Simulation summary

HSEsol run on Au2Ag7 in P-62m, Pt substituting for Ag (11-fold site), 1 in 21 finished: N(E) within ~0.4 eV of E_F = 0.245 states/eV per atom
BLYP run on tetragonal YBa2O3F in P4/nmm finished: calculated lowest direct band-gap energy E_dir = 3.547 eV
DFT (PBEsol) run on monoclinic BiMoTi4 in C2/m finished: N(E) within ~0.2 eV of E_F = 0.697 states/eV per atom, G_Hill = 62.36 GPa, Young's modulus (Voigt–Reuss–Hill average) = 161.5 GPa, Voigt-Reuss-Hill Poisson ratio ν_VRH = 0.295, longitudinal sound velocity v_l (polycrystalline) = 5.191 km s⁻¹, S-wave velocity of the polycrystalline material = 2.801 km s⁻¹
PBEsol+SOC run on rhombohedral FeLa2LiO6 in R-3 (remark: not the ground state) finished: largest atomic spin magnetic moment = 2.291 Bohr magnetons, largest single-atom μ_orb (magnitude) = 0.001 Bohr magnetons
HISS run on cubic Pd2HfMg in Fm-3m finished: N(E) within ~0.4 eV of E_F = 0.473 states/eV per atom
r2SCAN+D3(BJ)-ATM run on cubic InRh4Se8 in F-43m, (001) surface, 5.3 Å film finished: N(E) within ~0.2 eV of E_F = 0.638 states/eV per atom
WC run on Zr2CoGe in P21/m finished: calculated band gap = 0.00 eV
DFT (r2SCAN) run on 4Hb-TaSe2 in P63/mmc, Te substituting for Se (site 1 of 2), 1 in 24 (remark: doubtful: it includes the strain energy of another functional's geometry) finished: substitution energy = 0.87 eV
HISS+SOC run on trigonal SbTeCl in P3m1, 2D sheet, 1 layer (remark: doubtful) finished: CBM depth below vacuum = 5.28 eV
PET-MAD-S 1.6+D3(BJ) (machine-learned potential) run on In6GaP3Sb4 in Cm finished: B_0 = 52 GPa
PET-MAD-S 1.6 (machine-learned potential) run on cubic WRb2Br6 in Fm-3m finished: atomic volume = 31.8 Å³/atom [measured: volume 32.06 Å³/atom (diffraction)]
DFT (LDA) run on HfNiGe2 in Pmn21, (100) surface, 3.9 Å film (remark: doubtful) finished: workfunction = 4.97 eV
PBEsol+DMFT run on IrRhZnAl in F-43m finished: largest long-lived d-shell local moment in the paramagnetic state = 0.044 Bohr magnetons, largest instantaneous d-shell moment m_inst = 1.105 Bohr magnetons, quasiparticle mass enhancement factor m*/m_b = 1.044
DFT (r2SCAN) run on ScPtIn2 in Cmcm, (001) surface, 15.1 Å film finished: workfunction = 4.06 eV
DD-RSH-CAM run on tetragonal CdLiRbTe2 in I-4m2 finished: calculated band gap = 2.77 eV
DFT (r2SCAN) run on trigonal Na2Rb3CsAs2 in P3m1 finished: atomic volume = 37.2 Å³/atom
hybrid DFT (HSE06) run on monoclinic Ni3Pt2Co2 in C2/m, (100) surface, 8.0 Å film finished: N(E) within ~0.2 eV of E_F = 0.314 states/eV per atom, electron spin polarization in an energy window around E_F = -21.56 %, largest atomic spin magnetic moment = 2.396 Bohr magnetons
DFT (r2SCAN) run on chalcopyrite copper aluminium disulphide, substitutional Pt impurity at the Cu site (Pt_Cu), 1 in 8 finished: total magnetic moment per cell = 0.998 Bohr magnetons, largest atomic spin magnetic moment = 0.456 Bohr magnetons
DFT (PBEsol) run on orthorhombic ZnPdLa in Pnma, substitutional Li impurity at the Zn site (Li_Zn), 1 in 8 finished: N(E) within ~0.4 eV of E_F = 0.660 states/eV per atom
SevenNet-0 (machine-learned potential) run on rhombohedral ZnNiPdBa in R3m (remark: without LO-TO splitting) finished: highest-frequency Γ mode without LO–TO splitting = 193 cm⁻¹
DFT (LDA) run on orthorhombic Cu3Sr2O5 in Cmmm, substitutional As impurity at the Cu site (As_Cu) (site 1 of 2), 1 in 12 finished: N(E) within ~0.4 eV of E_F = 0.238 states/eV per atom
HSEsol run on Sr4RhAg, (010) film, about 14 Å thick (on the ordered crystal's own axes), with Ba for the outermost Sr finished: calculated band gap = 0.00 eV
DFT (r2SCAN) run on trigonal In4Sr2Ba3 in P-3m1, (10-11) surface, 9.2 Å film finished: workfunction = 2.71 eV
hybrid DFT (HSE06) run on Cs2In2As2S, (110) film, about 12 Å thick (on the ordered crystal's own axes), with K for the outermost Cs finished: calculated band gap = 1.67 eV